Simulation summary

PtIrMo$_4$Nb$_2$ [#6] was studied in GGA-PBEsol (remark: doubtful: it includes the strain energy of another functional's geometry), where its formation energy equals -0.22 eV per atom.
Within GGA-PBE, Sn$_4$SiC$_3$ [#156] is found to have a density of states within about 0.2 eV of the Fermi level of 0.326 states/eV per atom.
PbSiC$_2$ [#156] was studied in GGA-PBE, where its formation energy equals 0.84 eV per atom.
Sn$_2$CuPd [#156] was studied in MACE-MPA-0 (machine-learned potential), where its formation energy equals -0.27 eV per atom.
As measured, Al2LaGe2 (P-3m1) has a = 4.297, c = 7.013 Å (powder, X-ray diffraction). Al$_2$LaGe$_2$ [#164] was studied in GGA-PBEsol, where its lattice constant a equals 4.281 Å, its lattice constant c equals 6.929 Å, its density equals 5.105 g/cm³ and its mean distance to the nearest neighbour equals 2.662 Å.
Within PBEsol+U, PdCoF$_4$ [#65] (remark: doubtful: the run may have ended in a false, metastable or unconverged electronic or spin state) is found to have a net magnetic moment of 0.53 μB per atom.
A nanosheet of Ni$_2$SeTe was studied in AM05, where its calculated band gap equals 0.00 eV.
AlGa$_3$ [#139] (at a pressure of 16 GPa) was studied in DFT-LDA, where its density of states within about 0.2 eV of the Fermi level equals 0.362 states/eV per atom.
Pb$_2$SrBaO$_6$ [#123] was studied in GGA-PBE, where its bulk modulus equals 101 GPa.
In experiments on Na2CO3 (C2/m), the highest zone-centre phonon is 1425 cm⁻¹ (film, 80 K, infrared absorption). Within GGA-PBE, monoclinic Na$_2$CO$_3$ (+1.5% equibiaxial strain in (001)) (remark: without LO-TO splitting) is found to have a highest zone-center phonon frequency of 1393 cm⁻¹.
Within RPBE, MgSnSeTe [#156] (same cell size and shape as PbMgSeTe) is found to have a mean electron effective mass of 0.42 electron masses.
SnSiO$_4$ [#14] (+1.2% equibiaxial strain in (001)) was studied in rigid-ion Morse (force field), where its energy relative to the unstrained cell equals 3.930 meV/atom and its mean in-plane stress, positive in tension equals 5.030 GPa.